Q: What does r2SCAN+rVV10 give for RaIn2Te4 (No. 66)?
A: The average volume per atom is 39.6 A^3/atom.

Q: What does DD-r2SCANH with spin-orbit coupling give for La3GaOS5 (Pnma)?
A: The theoretical E_gap is 2.37 eV.
In experiments on it, the band gap is 2.3 eV (diffuse reflectance).

Task: estimate the r²SCAN result for Ru3Cd (No. 164).
Answer: average volume per atom 14.9 A^3/atom

Q: What does r²SCAN give for a (0 2 1)-oriented surface of Li11Nb3WO15(O2) (No. 8)?
A: The specific surface energy is 0.60 J/m².

Task: estimate the r²SCAN result for La4Si4O5N6 (No. 198).
Answer: theoretical E_gap 3.87 eV

Q: What does r²SCAN give for SrCa2GeS4 (No. 6)?
A: The theoretical E_gap is 1.51 eV.

Task: estimate the r2SCAN+U result for Y6V5SiO24 (I-4m2) (remark: the magnetic order is undecided).
Answer: max. atomic moment 0.18 μB, saturation magnetization 0.02 T and energy change from FM to the most stable non-FM ordering 0.0 meV per magnetic atom

Q: What does r²SCAN give for NaLi6CaCo10Al12 (No. 99)?
A: The max. atomic moment is 0.75 μB, the saturation magnetization is 0.00 T, the unsigned degree of spin polarisation at E_F is 0.00 % and the energy change from FM to the most stable non-FM ordering is -7 meV per magnetic atom.

Task: estimate the r²SCAN result for Hf2Nb3Si4 (Pnma).
Answer: B_0 184 GPa

Q: What does r²SCAN give for a (1 2 0)-oriented surface of Si2ON2 (No. 60)?
A: The specific surface energy is 2.18 J/m².

Task: estimate the the study of a defect (r2SCAN, against HSE06's band edges, with one trapped carrier's self-interaction removed) result for the K_Ba defect in Ba2GaNbO6 (No. 225).
Answer: defect formation energy (DFE) with E_F at the center of the band gap, under defect-favoring growth conditions 0.01 eV

Q: What does HSE06 give for LaTaO4 (No. 13)?
A: The theoretical minimum direct band gap is 5.83 eV and the theoretical E_g (with SOC) is 5.53 eV.

Q: What does r²SCAN give for CoPd (No. 164)?
A: The theoretical E_gap is 0.00 eV.
In experiments on Pd0.5Co0.5 (alloy), the band gap is 0 eV (metallic, no gap).

Task: estimate the r2SCAN+rVV10 result for a (1 0 1)-oriented surface of TlInSe2 (No. 122).
Answer: specific surface energy 0.38 J/m²

Q: What does r2SCAN+rVV10 give for BaIr2Sb2 (No. 15)?
A: The density is 10.24 g/cm^3, the decomposition energy (negative if stable) is 60 meV per atom, the E_coh per atom is 5.17 eV per atom and the electronic DOS g(E_F) is 0.38 per eV per atom.

Task: estimate the the study of adsorption in HSE06+D4 (starting from r2SCAN's structures) result for the (131) surface of Mg3HfTi2N6 (C2/m) (slab: large).
Answer: CO adsorption energy (HSE06+D4) -1.19 eV